A (100)-oriented surface of CuYSi3 (space group P2/m) (7.9 Å thick) was studied in r²SCAN, where its workfunction equals 4.19 eV.

rock-salt ScS was studied in WC, where its electronic density of states near the Fermi level (within about 0.4 eV) equals 0.546 states/eV per atom.

Within r²SCAN, Ag(Mg) (site 2 of 3) in Cu4RhMg5 (space group P4/mmm) (1-in-20 replacement) is found to have a substitution energy E_sub of 0.31 eV.

Within PBEsol+DMFT, Pb(Ni) in gamma′-AlNi3 (space group Pm-3m) (x_Pb = 8.33%) is found to have a maximum long-time d-shell magnetic moment in the paramagnetic phase of 0.092 μ_B and a largest instantaneous d-shell magnetic moment of 1.004 μ_B.

P(Se) in Y4TeSe2 (space group R-3m) (x_P = 12.5%) was studied in r²SCAN, where its lattice parameter a equals 4.061 Å, its length of lattice vector c equals 40.24 Å, its average nearest-neighbor distance at the 6-coordinate dopant site equals 2.762 Å and its relative change in volume per atom equals -0.262 %.

A (001)-oriented surface of Ir3FeRu (space group C2/m) (10.2 Å thick) was studied in PET-OMat-S (machine-learned potential), where its surface formation energy equals 2.84 J/m².

Within LDA (VWN), Ti3Mo5 (space group Im-3m) is found to have an electronic density of states near the Fermi level (within about 0.4 eV) of 1.210 states/eV per atom.

The (001) surface of BiAlO3 (space group Pcca) (9.8 Å film) was studied in SOGGA, where its ionisation energy equals 5.17 eV.

Within r²SCAN, Al substituting for Mg (next to 2 S and 2 Te) in Mg2Zn2S3Te (space group Cm) (12.5% Al) is found to have a lattice parameter a of 13.29 Å, a lattice parameter b of 4.081 Å, a length of lattice vector c of 7.000 Å, an average nearest-neighbor distance at the 4-coordinate dopant site of 2.437 Å and a relative change in volume per atom of 0.192 %.

Within PET-MAD-S 1.6 (machine-learned potential), a (001)-oriented surface of AlAu (space group P4/nmm) (5.3 Å thick) is found to have a surface formation energy of 0.68 J/m².

Within WC, NiPdRu2Si4 (space group Pm) is found to have an electronic density of states near the Fermi level (within about 0.4 eV) of 0.317 states/eV per atom.

Ti substituting for Ta (site 2 of 3) in Ta3Nb2VC6 (space group P3m1) (1 in 12) was studied in MACE-MPA-0 (machine-learned potential), where its substitution energy E_sub equals -0.87 eV.

A (11-20)-oriented slab of TiTa3C4 (roughly 8 Å in thickness, corresponding to a {110} face of the cubic parent) was studied in GGA-PBEsol, where its electronic density of states near the Fermi level (within about 0.2 eV) equals 0.351 states/eV per atom.

Within r²SCAN, the (100) surface of SrZn3 (space group Pmmn) (8.6 Å film) is found to have a surface formation energy of 0.85 J/m².

TiTaNi2Al4 (space group Pmm2) was studied in HSE, where its electronic density of states near the Fermi level (within about 0.4 eV) equals 0.432 states/eV per atom.

Within TM, Zn(Mg) in ZrHf2Mg (space group P4mm) (1-in-9 replacement) is found to have an electronic density of states near the Fermi level (within about 0.4 eV) of 0.936 states/eV per atom.

Within DD-RSH-CAM+SOC, ordered Mg0.25Zn0.75S (space group P-43m) is found to have a calculated largest Eg near the Fermi energy of 4.275 eV and a calculated ε(lowest unoccupied) − ε(highest occupied) of 4.275 eV. As measured, Mg0.25Zn0.75S (alloy, P63mc) has a band gap of 3.95 eV (film, 300 K, optical transmission).

Within MACE-MPA-0 (machine-learned potential), ordered Mg0.5Zn0.5La (space group P4/mmm) is found to have a bulk modulus B0 of 39 GPa.

Within GGA-PBEsol, neutral Sn(Ge) (site 5 of 6) in ordered Sn0.3125Ge0.375Si0.3125 (space group P1) (32-atom supercell, elemental reference states) is found to have an E_f of 0.02 eV.

Within GGA-PBEsol, a (110)-oriented surface of RhIrFeSc (space group F-43m) (6.5 Å thick) is found to have an electronic density of states near the Fermi level (within about 0.2 eV) of 0.904 states/eV per atom, a spin polarization P close to the Fermi level of -11.02 % and a maximum atom-resolved spin moment of 3.080 μ_B.

A (110)-oriented surface of NiCoSi (space group Pnma) (5.9 Å thick) was studied in vdW-DF-cx, where its electronic density of states near the Fermi level (within about 0.2 eV) equals 1.045 states/eV per atom, its spin polarization P close to the Fermi level equals -40.47 % and its maximum atom-resolved spin moment equals 1.145 μ_B.

Within r²SCAN, Au(Pt) (next to 4 Ge, 3 Pd and 3 Pt) in NiPt2PdGe2 (space group P3m1) (1-in-12 replacement) is found to have a substitution energy E_sub of 0.99 eV.

A (100)-oriented slab of Ni2Hf2Mg (thickness t ≈ 7 Å (ordered-cell indices), Ti substitution at the outermost Hf sites) was studied in HISS, where its net magnetization equals 0.35 Bohr magnetons per atom.

N substituting for O (5-fold site) in La2FeAlO6 (space group C2/m) (4.17% N) was studied in GGA-PBEsol (remark: doubtful), where its net magnetic moment of the simulation cell (spin only) equals 19 μ_B and its maximum atom-resolved spin moment equals 3.532 μ_B.